DFT results

Hf6Fe5Cu (No. 71) was studied in r²SCAN, where its density of states at the Fermi energy equals 0.43 per eV per atom.
Pd9InSn2 (No. 123) was studied in r²SCAN, where its ε_1 at 633 nm equals -12 and its imaginary part of the dielectric function at 633 nm equals 34.
Within r²SCAN, Li5BSe4 (Pmmn) is found to have a CBM effective mass of 0.72 m₀.
K2Cu2NiF6 (No. 12) was studied in r²SCAN+U shifted to the HSE06 gap, where its RI at 589 nm (along b) equals 1.56, its refractive index at 589 nm for light polarized at 4° to a equals 1.56 and its refractive index at 589 nm approximately along c* equals 1.68.
YHfRh2 (No. 123) was studied in r²SCAN, where its formation energy from the elements equals -0.91 eV atom⁻¹.
Within r²SCAN, La5Pb3P (No. 193) is found to have a shortest La–P distance of 2.93 angstrom and a shortest La–Pb distance of 3.38 angstrom.
Within r²SCAN+U, AgCrOF4 (P-1) is found to have a m(Ag) of -0.48 μ_B, a m(Cr) of 1.71 μ_B and a m(O) of -0.38 μ_B.
MAX-phase Ti3AuC2 was studied in r²SCAN, where its formation energy from the elements equals -0.85 eV atom⁻¹.
Within r²SCAN+U+rVV10, LiMnInI4 (No. 11) is found to have a ⟨V_Bader⟩(Li) of 4.3 Å^3, a ⟨V_Bader⟩(Mn) of 16.1 Å^3, a ⟨V_Bader⟩(In) of 32.4 Å^3 and a ⟨V_Bader⟩(I) of 50.5 Å^3.
Within r²SCAN+rVV10, ZrSeI (No. 59) is found to have a total DOS at the Fermi energy calculated with SOC of 0.38 per eV per atom.
MgAu4 (Imma) was studied in r²SCAN, where its nearest-neighbour Au–Au distance equals 2.76 angstrom and its shortest Mg–Au distance equals 2.81 angstrom.
Rb2NiO2 (No. 139) was studied in r²SCAN+U, where its V/N equals 22.6 A^3/atom. As measured, it has a volume of 22.82 Å³/atom (diffraction).
HfPd5Si (P4/mmm) was studied in r²SCAN, where its formation energy from the elements equals -0.82 eV atom⁻¹.
SrCaN (P21/m) was studied in r²SCAN+rVV10, where its bulk modulus B_0 equals 31 GPa.
La6Au2Al (No. 71) was studied in r²SCAN, where its electron occupation of the 3p subshell per aluminum atom equals 2.1 and its occupied Al 3p band centre relative to E_F equals -1.38 eV.
MnPt6Zn (No. 123) was studied in r²SCAN, where its Bader partial charge averaged over Mn sites equals 1.13 e, its Bader partial charge averaged over Pt sites equals -0.32 e and its Bader partial charge averaged over Zn sites equals 0.80 e.
MgIrCu (No. 74) was studied in r²SCAN, where its shear modulus μ equals 63.3 GPa, its elastic modulus equals 167 GPa, its Poisson coefficient equals 0.32, its D_calc equals 10.3 g/cm3, its B equals 153 GPa and its elastic anisotropy index Aᵁ equals 0.47.
Ba2RhPt3Ge4 (No. 115) was studied in r²SCAN, where its barium electric field gradient (V_zz) equals 1.28 ×10²¹ V/m², its asymmetry parameter of the electric field gradient at Ba equals 0.85, its magnitude of e²qQ/h at the Ba site equals 7.33 MHz, its highest ν_NQR(Ba) equals 4.08 MHz, its rhodium electric field gradient (V_zz) equals 3.63 ×10²¹ V/m² and its asymmetry parameter of the electric field gradient at Rh equals 0.00.
Within r²SCAN, Mn2Pt9As (No. 123) is found to have a Bader partial charge averaged over Mn sites of 1.13 e, a Bader partial charge averaged over Pt sites of -0.31 e and a Bader partial charge averaged over As sites of 0.50 e.
Ba2As6O11 (No. 2) was studied in r²SCAN, where its V/N equals 16.9 A^3/atom.
Within r²SCAN, Na6HF5 (C2/m) is found to have a splitting of the top two valence bands of 2.46 eV.
Within r²SCAN+U, Zn2FeIrO6 (No. 14) is found to have a zinc electric field gradient (V_zz) of -5.83 ×10²¹ V/m², an asymmetry parameter of the electric field gradient at Zn of 0.19, a magnitude of e²qQ/h at the Zn site of 17.2 MHz, a highest ν_NQR(Zn) of 5.12 MHz, an iron electric field gradient (V_zz) of 5.43 ×10²¹ V/m² and an asymmetry parameter of the electric field gradient at Fe of 0.96.
SrIn5Ga2 (No. 71) was studied in r²SCAN, where its V/N equals 26.2 A^3/atom.
C11H13ClN2O5S (No. 2) was studied in r²SCAN+rVV10 shifted to the HSE06 gap, where its refractive index in the long-wavelength limit equals 1.73, its ε_∞ equals 2.98, its refractive index n (λ = 589 nm) equals 1.77, its long-wavelength Δn equals 0.247, its Δn(589 nm) equals 0.294 and its Abbe number (ν_d) equals 21.